Computed values

formula & symmetry & method & volume [Å³ per atom] & measured \\
\hline
TbNi2Si2 & I4/mmm & DFT-r2SCAN & 14.8 & volume = 14.95 Å³/atom (diffraction) \\
Ba$_{8}$Al$_{16}$O$_{31}$ & #1 & DFT-r2SCAN & 15.0 & - \\
Sn$_{7}$GeO$_{16}$ & #71 & DFT-r2SCAN & 11.7 & - \\
Ti$_{6}$CrFe$_{14}$Si$_{7}$ & #148 & DFT-r2SCAN & 11.2 & - \\
Ag$_{2}$NiPdO$_{4}$ & #10 & r2SCAN+U & 12.5 & - \\
Ba$_{2}$CeO$_{4}$ & #189 & DFT-r2SCAN & 17.9 & - \\
Hg$_{3}$Cd$_{2}$ZnP$_{12}$ & #20 & r2SCAN+rVV10 & 21.4 & - \\
ThB$_{2}$C & #166 & r2SCAN+rVV10 & 12.3 & - \\